When LiLuO2 [I4_1/amd] is calculated with r2SCANh, the calculated direct band gap is 5.557 eV.
When C10H8As3O6V [C2] is calculated with HSE06+D3 (remark: doubtful: it relaxed to a cell whose proportions differ from the given one's by over 8%), the calculated direct band gap is 2.966 eV.
When Pb4CdS3Se2 [R3m] (+1.5% biaxial strain in the (11-20) plane, other dimensions held) is calculated with SCAN+rVV10, the calculated direct band gap is 0.985 eV.
When GeAs2Te4 [R-3m] (-1% uniaxial strain along [11-20]) is calculated with HSE06, the calculated direct band gap is 0.468 eV.
When Ag2PbSiO4 [I-4] (at 12 GPa) is calculated with evGW@r2SCAN, the calculated direct band gap is 2.505 eV.
When ScInAl2N4 [P3m1] is calculated with GW (G₀W₀@PBEsol), the calculated direct band gap is 2.791 eV.
When Ag2SnSSe2 [Cmc2_1] is calculated with HSE06, the calculated direct band gap is 0.959 eV.
When Mg2RuH6 [Fm-3m] is calculated with HSE06, the calculated direct band gap is 4.567 eV.
When Cu2MoO4 [C2/c] is calculated with HSE06, the calculated direct band gap is 2.068 eV.
We ran evGW@r2SCAN on 4H-ZnS (+1% biaxial strain in the (11-20) plane, other dimensions held) and found that its calculated direct band gap is 3.857 eV and its median energy of optical excitations is 8.089 eV. As measured, unstrained ZnS (4H, P63mc) has a band gap of 3.85 eV.
We ran r2SCAN+D3(BJ) on C14H14N4O6 [P-1] and found that its calculated direct band gap is 2.281 eV.
When Zn5In2S8 [I-4m2] (+1.6% uniaxial strain along [110]) is calculated with PBEsol0, the calculated direct band gap is 3.138 eV. Experimentally, unstrained Zn5In2S8 (P3m1) has a band gap of 2.88 eV (powder, diffuse reflectance).